Simulation summary

formula & symmetry & case & method & remark & average volume per atom [A^3/atom] & lab value \\
\hline
HfTi$_{2}$Mo$_{3}$N$_{6}$ & No. 156 & +0.8% biaxial strain in the (0001) plane & PBEsol & - & 10.1 & - \\
HfTaCN & No. 160 & - & PBE & - & 11.6 & - \\
InSb3Se6 & R3m & - & PBE+D3(BJ) & - & 26.0 & - \\
Na$_{3}$VO$_{4}$ & No. 121 & at 4 GPa & PET-OMat-S (machine-learned potential) & - & 14.4 & - \\
Sr2TiPbO6 & P4/mmm & - & MACE-MPA-0 (machine-learned potential) & - & 14.0 & - \\
Mn2CoNi & Pmmm & - & PBE & - & 11.2 & - \\
W$_{3}$MoS$_{8}$ & No. 187 & at 1.5 GPa & PBE+D3(BJ) & - & 16.9 & - \\
Sn$_{4}$S$_{3}$Se & No. 65 & +0.75% biaxial strain in the (001) plane & PBEsol & - & 24.5 & - \\
Re3B & Cmcm & - & PET-MAD-S 1.6 (machine-learned potential) & - & 12.4 & volume = 12.21 Å³/atom (diffraction) \\
AlB2-type TiB2 & P6/mmm & -3% biaxial strain in the (11-20) plane & r2SCAN & - & 8.1 & unstrained TiB2 (P6/mmm): volume = 8.55 Å³/atom (diffraction) \\
SiC & P3m1 & - & GFN1-xTB (tight binding) & - & 11.3 & SiC (24-layer polytype, R3m): volume = 10.37 Å³/atom (diffraction) \\
Al$_{2}$NP & No. 156 & - & PET-OMAD-S (machine-learned potential) & - & 14.9 & - \\
TiRhNi$_{2}$ & No. 194 & - & PBE & - & 12.7 & - \\
ScInAlN$_{3}$ & No. 8 & -3.6% biaxial strain in the (001) plane & PBEsol & - & 11.0 & - \\
TiN & - & - & r²SCAN+SOC & - & 9.5 & volume = 9.51 Å³/atom (diffraction) \\
Ce$_{2}$HfO$_{6}$ & No. 164 & - & PBEsol & - & 12.2 & - \\
Ni$_{7}$Si$_{4}$ & No. 187 & - & PBE & - & 11.6 & - \\
MgZn$_{3}$S$_{4}$ & No. 6 & - & RPBE & - & 22.1 & - \\
α-SnO & No. 129 & - & rev-vdW-DF2 & - & 17.9 & volume = 17.48 Å³/atom (diffraction) \\
Li3PO4 & Pnma & - & PET-OMat-S+D3(BJ) (machine-learned potential) & - & 9.7 & volume = 9.89 Å³/atom (diffraction) \\
CrPtO$_{2}$ & No. 12 & +2% biaxial strain in the (010) plane & CHGNet 0.3.0 (machine-learned potential) & - & 11.8 & - \\
TlSe-type TlS & - & at 8 GPa & PBEsol & - & 21.2 & TlS (I4/mcm) at ambient pressure: volume = 25.76 Å³/atom (diffraction) \\
AuSbTe2 & R3m & -0.5% biaxial strain in the (0001) plane & LDA & - & 26.2 & - \\
In$_{3}$Ga$_{2}$P$_{3}$As$_{2}$ & No. 160 & - & PBE & - & 25.7 & - \\
CuZn$_{2}$O$_{3}$ & No. 156 & - & r2SCAN & - & 11.7 & - \\
LaF$_{3}$ & No. 221 & - & PBEsol & - & 24.9 & LaF3 (P-3c1): volume = 13.74 Å³/atom (diffraction) \\
WHfO4 & Cmmm & - & PBE & - & 12.2 & - \\
HfWTi2O8 & Cmmm & - & PBEsol & doubtful & 11.1 & - \\
VMoC$_{2}$ & No. 123 & +0.75% biaxial strain in the (110) plane & PBE & - & 9.9 & - \\
BeZn3Se4 & R3m & - & PBEsol & - & 21.1 & - \\
RbNaPb$_{2}$Cl$_{6}$ & No. 123 & at 1.5 GPa & PBE+D3 & - & 35.3 & - \\
CsInS2 & I4/mcm & - & PBEsol & - & 29.2 & - \\